DFT results

| Formula | Symmetry | System | Method | Remark | Result | experiment |
|---|---|---|---|---|---|---|
| VO | No. 59 | - | r2SCAN+U | - | energy advantage of parallel spin alignment over the best alternative arrangement -329 meV per magnetic atom | - |
| KMoN2 | C2/c | - | r2SCAN+rVV10 | - | shear modulus of elasticity 22 GPa; modulus of elasticity 57 GPa | - |
| IrHfAgS₄ | No. 74 | - | G0W0 with spin-orbit coupling | - | theoretical electronic band gap 1.32 eV | - |
| InCsSb | No. 12 | - | the study of doping limits (r2SCAN+rVV10, against HSE06's band edges) | - | p-type pinning level E_pin − E_VBM -0.82 eV; CBM energy minus n-type Fermi-level pinning energy -0.45 eV | - |
| ZnLa₄Li₃SbO₄Te₃ | No. 8 | - | r²SCAN | - | ρ_calc 5.80 g/cm³; E_hull (compound itself excluded from the hull) 36 meV atom⁻¹; E_coh per atom 5.00 eV/atom | - |
| Sr24W8PN31 | Cm | - | r2SCANh | - | total magnetic moment per atom 0.00 μ_B/atom | - |
| Li₃NaCs₈Ge₁₂As₄ | No. 146 | - | r²SCAN | - | bulk elastic modulus 19 GPa | - |
| ScAuMgO₃ | No. 11 | - | r²SCAN | - | total magnetic moment per atom 0.00 μ_B/atom | - |
| DyBa₂SbO₆ | No. 225 | - | r²SCAN | - | ρ_calc 7.25 g/cm³; E_hull (compound itself excluded from the hull) -111 meV atom⁻¹ | density = 7.259 g/cm³ (cubic) |
| VLaKO₄ | No. 129 | - | r²SCAN | - | shear modulus of elasticity 45 GPa; modulus of elasticity 117 GPa | - |
| Nb₂CuO₆ | No. 14 | - | HSE | - | average volume per atom 12.2 Å^3/atom | Nb2CuO6 (Pbcn): volume = 11.26 Å³/atom (diffraction) |
| ordered MgSe₀.₇₅S₀.₂₅ | No. 215 | (1 1 1) face | r2SCAN+rVV10 | - | surface formation energy 0.76 J m⁻² | - |
| SiO₅S | No. 19 | - | HSE06 with spin-orbit coupling where it matters, over all directions | - | average electron effective mass 0.52 m₀ | - |
| Sn2GeO6 | Pbcn | (031) surface | r2SCAN+rVV10 | - | surface formation energy 1.80 J m⁻² | - |
| Be5Ge2Si3N10 | I-4 | (312) surface | r²SCAN | may be polar | surface formation energy 3.57 J m⁻² | - |
| K₃S₂H₃Se | No. 2 | - | r²SCAN | - | average volume per atom 24.1 Å^3/atom | - |
| MoLi₂O₄ | No. 122 | - | r²SCAN | - | bulk elastic modulus 52 GPa | - |
| AgMg4In4SnTe12 | C2 | - | r2SCAN+rVV10 | - | ρ_calc 4.97 g/cm³; E_coh per atom 3.02 eV/atom; N(EF) 0.192 per eV per atom | - |
| Ti₁₂Li₆Na₂B₃₂Cl | No. 166 | - | r²SCAN | - | total magnetic moment per atom 0.00 μ_B/atom | - |
| Re₃VC₂ | No. 194 | - | GGA-PBEsol | - | total magnetic moment per atom 0.00 μ_B/atom | - |
| Cu3Al4O8 | P-1 | - | r2SCAN+U | - | average volume per atom 9.8 Å^3/atom | - |
| Zr4MoC5 | R-3m | - | r²SCAN | - | crystal elongation from the Wulff construction 1; flatness of the equilibrium crystal habit 1; surface area fraction of the dominant form on the equilibrium crystal shape 100 %; area-averaged γ of the equilibrium crystal shape (ECS) 1.47 J m⁻²; formation energy of a 5 nm nanoparticle -0.614 eV/atom; equilibrium morphology sphericity 0.81 | - |
| γ-GaSe | R3m | - | HSE | - | theoretical smallest direct band-gap energy Eg,dir 1.61 eV | band gap = 2.0 eV |
| TiSr₂GeO₆ | No. 123 | - | HSE | - | theoretical electronic band gap 4.10 eV | - |
| BaMn2As2 | I4/mmm | - | HSE | - | theoretical smallest direct band-gap energy Eg,dir 1.30 eV; theoretical fundamental gap including spin–orbit effects 0.97 eV | band gap = 0.86 eV (single crystal, infrared transmission) |
| YKCs₂H₆ | No. 225 | - | PBE0 | - | total magnetic moment per atom 0.00 μ_B/atom | - |
| Zn₂Li₂S₃ | No. 137 | - | r²SCAN | - | shear modulus of elasticity 34 GPa; modulus of elasticity 86 GPa | - |
| Ca₈Mo₇O₃₁B | No. 1 | - | r2SCAN+U | the magnetic order is undecided | total magnetic moment per atom 0.02 μ_B/atom | - |
| TlAsF₆ | No. 148 | - | r²SCAN | - | average volume per atom 15.1 Å^3/atom | - |
| ZrYCaSb₃ | No. 44 | - | r²SCAN | - | average volume per atom 28.7 Å^3/atom | - |
| Ti3PtN | Pm-3m | (310) surface | r²SCAN | - | surface formation energy 2.52 J m⁻² | - |
| GaSbO₄ | No. 14 | - | r²SCAN | - | shear modulus of elasticity 108 GPa; modulus of elasticity 276 GPa | - |